First-principles data

formula  symmetry  method  remark  bulk over shear modulus  longitudinal sound speed [km/s]  transverse sound speed [km/s]  mean sound speed [km/s]  Debye temperature [K]  minimum lattice thermal conductivity [W/(m K)]  experiment
tetragonal Zr4RuRh3  P4/mmm  r2SCAN  metallic, and in good metals electrons carry most of the heat  5.15  4.96  1.95  2.21  253  0.73  -
rhombohedral MnCo4Ga3  R-3m  r2SCAN  metallic, and in good metals electrons carry most of the heat  2.13  5.56  2.98  3.33  437  1.2  -
monoclinic Sc2Pd2Si  C2/c  r2SCAN  metallic, and in good metals electrons carry most of the heat  2.85  5.42  2.65  2.98  343  0.89  -
monoclinic TlCuTc2O8  C2/m  r2SCAN  -  1.76  2.82  1.61  1.79  210  0.52  -
tetragonal Ti3Co4Sn  P4/mmm  r2SCAN  metallic, and in good metals electrons carry most of the heat  1.76  6.21  3.53  3.92  488  1.3  -
tetragonal La9MgIn2  P4/mmm  r2SCAN  metallic, and in good metals electrons carry most of the heat  1.60  3.13  1.83  2.03  188  0.37  -
CeScSi  I4/mmm  r2SCAN  metallic, and in good metals electrons carry most of the heat  1.50  4.94  2.94  3.25  332  0.71  -
hexagonal TiCo6Ge6  P6/mmm  r2SCAN  metallic, and in good metals electrons carry most of the heat  1.69  6.34  3.64  4.05  518  1.4  -
Sc8CN3S4  R-3m  r2SCAN  metallic, and in good metals electrons carry most of the heat  1.38  8.53  5.18  5.72  699  1.8  -
WMo3S8  P-6m2  r2SCAN+rVV10  -  1.45  4.49  2.69  2.98  338  0.80  -
orthorhombic ScPd2Sn2  Pmmn  r2SCAN  metallic, and in good metals electrons carry most of the heat  3.31  4.30  2.00  2.25  246  0.62  -
hexagonal Hf2BSb  P63/mmc  r2SCAN  metallic, and in good metals electrons carry most of the heat  1.87  4.52  2.53  2.82  317  0.76  -
tetragonal Ca2SnBiN  P4/mmm  r2SCAN  metallic, and in good metals electrons carry most of the heat  1.83  4.19  2.36  2.62  274  0.61  -
MnSb2Se4  C2/m  r2SCAN+rVV10  -  2.25  2.87  1.52  1.69  170  0.37  -
trigonal Ca9Sb3N2  P-3m1  r2SCAN+rVV10  metallic, and in good metals electrons carry most of the heat  1.31  5.32  3.27  3.61  368  0.78  -
hexagonal CuRhO2  P63/mmc  r2SCAN  -  3.79  5.94  2.63  2.96  389  1.2  -
monoclinic PrPO4  P21/c  r2SCAN  -  2.05  6.25  3.40  3.79  486  1.3  -
cubic BaPt4Ge12  Im-3  r2SCAN  metallic, and in good metals electrons carry most of the heat  6.03  3.85  1.42  1.61  178  0.51  Debye temperature = 209 K (polycrystal, calorimetric, T^3 term of low-temperature heat capacity)
orthorhombic YCo2Zn3  Imma  r2SCAN  metallic, and in good metals electrons carry most of the heat  2.04  4.97  2.70  3.02  361  0.93  -
monoclinic YInTe2  P2/m  r2SCAN+rVV10  -  2.10  2.97  1.60  1.79  164  0.32  -
wurtzite-stannite Cu2ZnSiSe4  -  r2SCAN  -  2.25  4.62  2.44  2.73  294  0.69  -
orthorhombic Ag2AsS3  Imm2  r2SCAN  metallic, and in good metals electrons carry most of the heat  4.27  3.77  1.59  1.80  190  0.48  -
ScHfGa2  Amm2  r2SCAN  metallic, and in good metals electrons carry most of the heat  1.62  4.97  2.89  3.21  357  0.84  -
cubic Pd3S4  Fd-3m  r2SCAN  metallic, and in good metals electrons carry most of the heat  3.99  5.08  2.20  2.49  282  0.77  -
tetragonal Ni6In2N  P4/mmm  r2SCAN  metallic, and in good metals electrons carry most of the heat  2.80  5.35  2.63  2.96  385  1.1  -
Mn2Co2Pd2GaAl  P-4m2  r2SCAN  metallic, and in good metals electrons carry most of the heat  2.07  5.57  3.02  3.37  424  1.2  -
monoclinic SrLa2WO7  P21/c  r2SCAN  -  1.98  5.02  2.75  3.07  377  1.0  -
Ni2V4O9  Cc  r2SCAN+U  -  2.38  7.95  4.12  4.62  641  2.0  -
orthorhombic V2WGe6  C222  r2SCAN  metallic, and in good metals electrons carry most of the heat  1.27  5.85  3.62  4.00  485  1.2  -
monoclinic SrGaTaO5  C2/c  r2SCAN  -  2.32  5.42  2.84  3.17  396  1.1  -
orthorhombic Ba3In2WO9  Immm  r2SCAN  -  1.84  5.74  3.22  3.59  438  1.1  -
Ti3Nb3Si2  R32  r2SCAN  metallic, and in good metals electrons carry most of the heat  2.47  6.32  3.24  3.63  428  1.1  -